Simulation summary

Cu3Co in Pmmm by HSE06 → net magnetization 0.48 μB/atom
Ca3GeO in Imma, +2.25% biaxial strain in the (001) plane, other dimensions held by HSE03 → theoretical smallest direct gap 0.500 eV; vs experiment: unstrained Ca3GeO (Imma): band gap = 0.8 eV (powder, diffuse reflectance)
monoclinic thallium hafnium bromide in C2/m, No. 12 by LDA → theoretical Eg 2.74 eV
rhombohedral FeVF6 in R-3, No. 148, +1% biaxial strain in the (0001) plane by HSE12 → net magnetization 0.38 μB/atom
orthorhombic ZnCaO2 in Pnma, No. 62 by PBEsol → atomic volume 11.7 Å³ per atom
cubic Ni3VSe4 in P-43m, No. 215 by PET-OMat-S (machine-learned potential) (remark: without LO-TO splitting) → highest Γ-point phonon frequency 352 cm^-1
rhombohedral Zn3RbCs2H9 in R-3m, No. 166 by PBEsol → atomic volume 13.8 Å³ per atom
GaAlInBP4 in Pm by HSE06 → Γ-point frequency of the computational cell's topmost phonon branch 686.8 cm^-1, mixing enthalpy with respect to Pm GaAl2BP4 and Pm GaIn2BP4 -7.966 meV atom⁻¹
Ba3ZnO in Pm-3m by SevenNet-0 (machine-learned potential) (remark: without LO-TO splitting) → highest Γ-point phonon frequency 175 cm^-1
rhombohedral ZnCuSrBa in R3m, No. 160, on the lattice of BaSrPtZn by PBEsol → bulk resistivity × MFP, c direction 24.84 10⁻¹⁶ Ω m²
CuSbN2 in I-42d by PET-OMAD-S (machine-learned potential) → isotropic shear modulus μ (Hill approximation) 34.89 GPa, E_VRH 96.36 GPa, single-crystal elastic constant C11 154.2 GPa, single-crystal elastic constant C12 119.4 GPa, single-crystal elastic constant C13 122.4 GPa, single-crystal elastic constant C33 180.9 GPa
trigonal AuAg2Pd9 in P-3m1, No. 164 by r²SCAN → formation energy -0.05 eV/atom
monoclinic PtSn2S4Se2 in C2/m, No. 12, -1% biaxial strain in the (100) plane by rVV10 → softest optical mode frequency at q = 0 (negative if unstable) 51.72 cm^-1
YLaPdCu in F-43m by HSE06 → atomic volume 23.3 Å³ per atom
monoclinic PtV in P21/m, No. 11 by HSE06 → DOS within ~0.2 eV of EF 0.746 states/eV per atom, avg. Fermi velocity vF 4.166 10⁵ m/s
tetragonal NaSrBa2 in P4mm, No. 99 by PBEsol (remark: without LO-TO splitting) → highest Γ-point phonon frequency 123 cm^-1